With r2SCAN meta-GGA, we obtain for ZrMo2O8 (space group Pmn21) a volume per atom of 18.1 Å³ per atom. In the lab, ZrMo2O8 (Pmn21) shows a volume of 17.87 Å³/atom (diffraction).